r2SCAN meta-GGA gives Bi substituting for As in MoAs in P3m1 (1 in 18) a density of electronic states g(E) within roughly 0.4 eV on either side of the Fermi level of 0.463 states/eV per atom.

r2SCAN meta-GGA gives tetragonal SrAgO₂ in P4/mmm a unit-cell edge length a of 4.199 Å and a cell length c of 3.360 Å.

HSE06 hybrid DFT predicts that orthorhombic Rb₂LiAsO₄ in Cmc2₁ has a unit-cell edge length a of 5.825 Å, a b-axis lattice constant of 11.87 Å and a cell length c of 7.900 Å. When it is measured, a = 5.821, c = 7.924 Å (Guinier-Simon X-ray powder diffraction, on the paper's own axes).

DFT (PBEsol) gives a Ge atom occupying a Re lattice site in cubic ReSTe in F4̄3m (1-in-16 replacement) (remark: doubtful) a substitution energy of 1.7 eV.

PET-OMat-S (machine-learned potential) gives the (010) monoclinic PdAuAg₄ surface in C2/m (d_slab = 4.1 Å) a surface energy of 1.0 J/m².

DFT (PBEsol) predicts that a Cu atom occupying an Au lattice site in tetragonal La₂AuGe in P4/mmm (1-in-8 replacement) has a density of electronic states g(E) within roughly 0.4 eV on either side of the Fermi level of 0.831 states/eV per atom.

optB88-vdW gives the (110) tetragonal Ti₂WAl surface in P4/mmm (d_slab = 11.4 Å) a density of electronic states g(E) within roughly 0.2 eV on either side of the Fermi level of 0.927 states/eV per atom.

DFT (PBEsol) predicts that the (101̄0) trigonal Nb₂Ru surface in P3̄m1 (d_slab = 3.9 Å) has a density of electronic states g(E) within roughly 0.2 eV on either side of the Fermi level of 1.321 states/eV per atom.

r2SCAN meta-GGA gives a Bi atom occupying a Mn lattice site in rhombohedral MnCr₂SnO₆ in R3 (1-in-4 replacement) (remark: doubtful) a calculated largest energy gap near the Fermi level of 1.578 eV.

DFT (PBEsol) predicts that H substituting for O in BaCu2O2 in I41/amd (1 in 12) has a substitution energy of 4.0 eV.

DFT-LDA gives a sheet of rhombohedral InTe in R3̄m (3-layer) a m_e* of 0.11 m_e.

mBEEF predicts that a neutral Ti-on-Ta antisite in HfTi2TaN4 in Pmm2 (32-atom cell, from the pure elements) (remark: doubtful: it includes the strain energy of another functional's geometry) has a formation enthalpy of -1.2 eV.

HSE06 hybrid DFT gives a neutral Li interstitial defect in tetragonal K₃CrO₈ in I4̄2m (24-atom supercell, elemental reference states) (remark: doubtful: it includes the strain energy of another functional's geometry) a formation enthalpy of -1.3 eV.

r2SCAN meta-GGA gives a neutral Ti-on-vanadium antisite (site 2 of 2) in rhombohedral Ti₂V₂CrC₅ in R3m (40-atom supercell, elemental reference states) (remark: doubtful: it includes the strain energy of another functional's geometry) a formation enthalpy of -0.3 eV.

WC gives the (100) tetragonal Mg₂Si surface in P4/nmm (d_slab = 10.3 Å) a density of electronic states g(E) within roughly 0.2 eV on either side of the Fermi level of 0.325 states/eV per atom.

HSE06 hybrid DFT predicts that a Ge atom occupying a Mg lattice site in pseudobrookite-type MgTi₂O₅ (1-in-6 replacement) has a calculated largest energy gap near the Fermi level of 2.900 eV and a calculated E_LUMO − E_HOMO of 1.535 eV. Measurements on undoped MgTi2O5 (pseudobrookite, Cmcm) find a band gap of 3.4 eV.

DFT-LDA predicts that a neutral Ti vacancy in TiTe2 in R-3m (36-atom cell, Ti-rich) (remark: doubtful: it includes the strain energy of another functional's geometry) has a formation enthalpy of 3.8 eV.

PBEsol+DMFT gives the (100) monoclinic Ni₂Ge₃O₈ surface in C2/m (d_slab = 9.4 Å) a maximum dynamically screened moment of a d shell in the paramagnetic state of 1.895 Bohr magnetons and a largest instantaneous d-shell magnetic moment of 1.929 Bohr magnetons.

HSE06 hybrid DFT gives rhombohedral Rb₂Au₆SnSi in R3m a calculated band gap of 0.1 eV.

DFT (PBEsol) predicts that a La atom occupying a Ba lattice site (10-fold site) in monoclinic BaIrO₃ in C2/c (1-in-6 replacement) has a density of electronic states g(E) within roughly 0.4 eV on either side of the Fermi level of 0.576 states/eV per atom.

r2SCAN meta-GGA predicts that the (100) tetragonal CsAgBr₂ surface in P4/nmm (d_slab = 10.4 Å) has a calculated band gap of 2.7 eV.

r2SCAN meta-GGA gives MgAg2SiS4 in Fmm2 (remark: doubtful) a directionally averaged hole effective mass (harmonic mean) of 1.148 m_e.

TM gives a Se atom occupying a B lattice site in tetragonal W₂FeB₂ in P4/mbm (1-in-12 replacement) (remark: doubtful: it includes the strain energy of another functional's geometry) a substitution energy of 5.0 eV.

DFT-LDA predicts that cubic K₂TaNbO₆ in Fm3̄m has a θ_D^el of 674.6 K.